Calculated properties

| Formula | Symmetry | System | lab value | Theory | Calculated minimum direct band gap [eV] |
|---|---|---|---|---|---|
| In2SiGeO7 | #8 | uniaxial [001] strain of +1.6% | - | HSE06@PBE | 4.248 |
| BaSrTi2O6 | #123 | (001) plane strained biaxially by +1.5% | BaSrTi2O6 (alloy, Pm-3m): smallest direct gap 3.96 eV (film, optical transmittance) | PBEsol | 1.871 |
| half-Heusler ScPtSb | - | - | - | r2SCAN | 1.043 |
| SnMgO2 | - | 2D form | - | PBEsol | 2.249 |
| 6H-SiC | P63mc | - | SiC (3C, F-43m): smallest direct gap 6.0 eV (298 K) | AM05 | 3.046 |
| InS | #140 | uniaxially strained by -2.25% along [110], zero transverse strain | unstrained InS (Pnnm): smallest direct gap 2.45 eV (single crystal, 290 K, electroreflectance) | revPBE+D3 | 0.534 |
| Mg2ZnO3 | P-3m1 | +0.5% biaxial strain in the (11-20) plane | - | PBEsol | 3.052 |
| Sb2Ge2S5 | - | 2D form | - | r2SCAN | 0.855 |
| HfSiC2 | #160 | (0001) plane strained biaxially by -2% | - | HSE06@PBE | 2.029 |
| Y4MgZnS8 | #216 | uniaxial [111] strain of +1.5% | - | mBJ | 2.251 |
| GaAl3N4 | #156 | uniaxial [0001] strain of +1.6% | Al0.75Ga0.25N (alloy, wurtzite, P63mc): band gap 5.25 eV (film, 300 K, deep-UV photoluminescence) | LDA (VWN) | 3.369 |
| BaPbSn2O6 | #123 | uniaxial [110] strain of -3% | - | PBE | 1.425 |
| Al4TeSe2S | - | 2D form, uniaxial strain of +4% in the sheet plane, transverse to the shortest primitive vector | - | PBE0@PBE | 3.031 |
| rhombohedral Ba2BiTaO6 | - | (0001) plane strained biaxially by -3%, remaining dimensions unchanged | Ba2BiTaO6 (R-3): band gap 3.2 eV (film, 40 nm, optical absorption) | GW (G₀W₀@PBE) | 3.444 |
| WMo3O12 | #6 | uniaxial [100] strain of +1.5% | - | HSE06@PBE | 4.228 |
| Ge3Si3N8 | #174 | (0001) plane strained biaxially by +2% | - | PBEsol | 2.717 |